Ga$_{2}$ZnGeN$_{4}$ in I-42m, no. 121
functional: HSE06
calculated E$_{gap}$: 2.99 eV
experiment: Ga2ZnGeN4 (alloy, P63mc): band gap = 3.02 eV